A neutral V_Al center (site 4 of 4) in monoclinic Al8Co3 (C2/m, #12) (33-atom cell, Co-rich) was studied in LDA, where its formation energy equals -0.40 eV.
cubic Zn4Li4As3P (P-43m, #215) was studied in PET-OMAD-S (machine-learned potential), where its formation energy equals -0.51 eV per atom.
The (10-10) surface of wurtzite aluminum nitride (P63mc, #186) (8.1 Å film) was studied in HSEsol, where its calculated band gap equals 3.68 eV. Measurements on bulk AlN (P63mc) find a band gap of 6.02 eV (298 K, direct).
Within LDA, the (11-20) surface of trigonal CrMo2WN4 (P-3m1, #164) (5.6 Å film) (remark: doubtful) is found to have a density of states within about 0.2 eV of the Fermi level of 0.630 states/eV per atom.
Within r²SCAN, the (100) surface of tetragonal Al3PAs2 (I-4m2, #119) (4.0 Å film) is found to have a mean distance to the nearest neighbour of 2.340 Å and a shortest distance between two atoms of 2.278 Å.
trigonal W2Nb2Se5Te3 (P3m1, #156) was studied in r2SCAN+rVV10 (remark: doubtful), where its density of states within about 0.4 eV of the Fermi level equals 0.410 states/eV per atom.
Within PET-OMAD-S (machine-learned potential), T2-phase sodium niobate is found to have a volume of 11.9 Å³ per atom. Experiment gives NaNbO3 (Pbcm) a volume of 11.92 Å³/atom (diffraction).
Within PBEsol+D3, Mg2Zn2SeTe3 (Pm) (under +2% of biaxial strain in the (001) plane ({0001} on the underlying hexagonal axes)) is found to have a calculated widest gap near the Fermi level of 0.889 eV and a calculated gap between filled and empty levels of 0.889 eV.
The (11-20) surface of hexagonal CuSrP (P63/mmc, #194) (4.1 Å film) was studied in PET-OMAD-S (machine-learned potential), where its surface energy equals 0.96 J/m².
The (11-20) surface of rhombohedral BeGeAs2 (R3m, #160) (5.7 Å film) was studied in WC, where its work function equals 5.28 eV.
Within MACE-MPA-0 (machine-learned potential), trigonal Al2SrSi2 (P-3m1, #164) is found to have a formation energy of -0.30 eV per atom.
The (11-20) surface of rhombohedral bismuth (11.3 Å film) was studied in GGA-PBE (remark: doubtful), where its density of states within about 0.2 eV of the Fermi level equals 0.108 states/eV per atom.
Cu2Al3 (R-3m) was studied in EAM (force field), where its volume equals 13.4 Å³ per atom.
PdSb2 (Pa-3) was studied in GGA-PBE, where its density of states within about 0.4 eV of the Fermi level equals 0.348 states/eV per atom.
Within LDA, B2 AuMg is found to have a volume of 16.7 Å³ per atom. In the lab, AuMg (Pm-3m) shows a volume of 17.31 Å³/atom (diffraction).
An O_N center in WC-type niobium nitride (under +1.5% of biaxial strain in the (0001) plane, 1 in 18) was studied in GGA-PBE, where its substitution energy equals -1.08 eV.
Within revPBE, a sheet of NbMoS4 (Cm) (1 layer) is found to have a density of states within about 0.2 eV of the Fermi level of 0.519 states/eV per atom.
Within r²SCAN, a neutral Vac_Hf center in trigonal VTiHfN3 (P3m1, #156) (24-atom cell) (remark: doubtful) is found to have a density of states within about 0.4 eV of the Fermi level of 0.334 states/eV per atom, a spin polarisation near the Fermi level of -7.05 %, a net spin moment of the cell of 0.361 μB and a largest spin moment on one atom of 1.410 μB.
Within LDA (VWN), WMoS2Se2 (Pm) is found to have a hole mass (harmonic mean over directions) of 0.816 m_e.
Sn substituting for Al in Ga2AlAs2Sb (P3m1) (1 in 4) was studied in SCAN (remark: doubtful: it includes the strain energy of another functional's geometry), where its substitution energy equals 1.51 eV.
A Br_Cl center in monoclinic H4MnO2Cl2 (C2/m, #12) (1 in 8) was studied in r²SCAN (remark: not the ground state), where its lattice constant a equals 7.415 Å, its lattice constant b equals 8.688 Å, its lattice constant c equals 3.707 Å, its mean distance from the doped site to its 2 nearest neighbours equals 2.271 Å and its change in volume per atom equals 1.945 %.
Within AM05, monoclinic Cu2NiCo (Cm, #8) is found to have a density of states within about 0.4 eV of the Fermi level of 1.035 states/eV per atom, a spin polarisation near the Fermi level of -62.01 % and a largest spin moment on one atom of 1.670 μB.
Within GGA-PBE, the (0001) surface of 4H-copper (P63/mmc, #194) (14.7 Å film) is found to have a mean distance to the nearest neighbour of 2.563 Å, a distance between the film's outermost nuclei of 12.55 Å and a shortest distance between two atoms of 2.557 Å.
monoclinic In2Mg (C2/m, #12) was studied in GGA-PBEsol, where its density of states within about 0.2 eV of the Fermi level equals 0.404 states/eV per atom and its mean Fermi velocity equals 11.64 10⁵ m/s.